Calculated properties

compound & space group & case & functional & remark & result & measured \\
\hline
CrP8Ta & C2 & biaxial ε∥ = -2%, (001) plane & RPBE & - & calculated band gap Eg 0.00 eV & - \\
Hg4TeSe3 & P-43m & - & DFT-PBE & - & atomic volume 32.6 Å^3/atom & - \\
Ag2NiO2 & R-3m & - & PET-OMat-S (machine-learned potential) & doubtful: it relaxed to a cell whose proportions differ from the given one's by over 8% & atomic volume 12.3 Å^3/atom & volume 11.82 Å³/atom (diffraction) \\
Hf2S3Se & P3m1 & - & PBE+D3(BJ) & - & atomic volume 22.5 Å^3/atom & - \\
ordered W0.5Mo0.5Se2 & - & 2D form, under an in-plane biaxial strain of -2% & DFT-PBE & without LO-TO splitting & highest phonon wavenumber at q = 0 (without LO–TO splitting) 338 cm-1 & - \\
Hf2Zr2NbN5 & I4/mmm & - & PET-OMat-S (machine-learned potential) & - & bulk modulus B 258 GPa & - \\
ordered In0.25Ga0.75Sb & P3m1 & - & MACE-MPA-0 (machine-learned potential) & - & ΔEf -0.14 eV/atom & - \\
rock-salt MoN & Fm-3m & on the lattice of TiN & DFT-PBEsol & - & mean NN distance 2.103 Å; mean Mo-site bond distance (CN = 6) 2.103 Å & - \\